formula & space group & theory & result & experimental value \\
\hline
LiCoAl2 & P4/mmm & PBE & average volume per atom 13.2 Å^3/atom & - \\
Ti4Co3Ni9 & No. 194 & r²SCAN & mass density 8.11 g/cc; formation energy with respect to competing phases 31 meV/atom; cohesive energy per atom 5.04 eV/atom; electronic density of states at the Fermi level N(EF) 0.44 per eV per atom & - \\
rubidium hexafluorotantalate & No. 148 & r²SCAN & average volume per atom 16.2 Å^3/atom & - \\
Ca6GaBi2 & No. 189 & r2SCAN+rVV10 & max. atomic moment 0.07 μ_B; Js 0.04 T; magnitude of the spin polarisation of the Fermi-level density of states 99 %; energetic preference for ferromagnetism over the lowest-lying alternative ordering 13.3 meV per magnetic atom & - \\
RbBa5Sn2Bi & No. 38 & r2SCAN+rVV10 & mass density 5.07 g/cc; formation energy with respect to competing phases 88 meV/atom; cohesive energy per atom 3.12 eV/atom; electronic density of states at the Fermi level N(EF) 0.03 per eV per atom & - \\
KCoS2 & No. 15 & r²SCAN & magnetic moment per atom 0.13 μ_B/atom & - \\
Li2PbGeS4 & No. 121 & PET-MAD, harmonic, on a structure that the potential relaxed and DFT didn't & MLIP-predicted lowest ω_opt(Γ) (< 0 if imaginary) 2 cm^-1; MLIP highest zone-center phonon frequency without the non-analytical correction 378 cm^-1; lowest cell-doubling zone-boundary phonon frequency (MLIP, imaginary modes shown as negative) -11 cm^-1; most negative phonon frequency (MLIP, 0 if no imaginary modes) -11 cm^-1; highest phonon wavenumber calculated with a machine-learning force field 422 cm^-1 & - \\
BaMgI4 & No. 121 & r2SCAN+rVV10 & average volume per atom 43.6 Å^3/atom & - \\
ScPt2Be & P4/mmm & r²SCAN & ΔEf -0.98 eV/atom & - \\
matlockite-type lead fluoroiodide & - & HSE06+D3 & average volume per atom 25.3 Å^3/atom & volume 26.33 Å³/atom (293 K, diffraction) \\
Ge5B2O9Te4 & No. 1 & PBE & average volume per atom 35.9 Å^3/atom & - \\
KAlTiO4 & No. 173 & r²SCAN & mass density 2.58 g/cc; formation energy with respect to competing phases 16 meV/atom; cohesive energy per atom 5.97 eV/atom & - \\
Ni2VSi & No. 139 & r²SCAN & max. atomic moment 1.05 μ_B; Js 0.00 T; magnitude of the spin polarisation of the Fermi-level density of states 0.0 %; energetic preference for ferromagnetism over the lowest-lying alternative ordering -26 meV per magnetic atom & - \\
Li4Ga3H12(BH4) & No. 3 & r²SCAN & average volume per atom 11.6 Å^3/atom & - \\
Mn2VO6 & No. 136 & r2SCAN+U & average volume per atom 9.5 Å^3/atom & - \\
Cu2CdHfSe4 & I-42m & r²SCAN & computed direct band gap 1.28 eV & - \\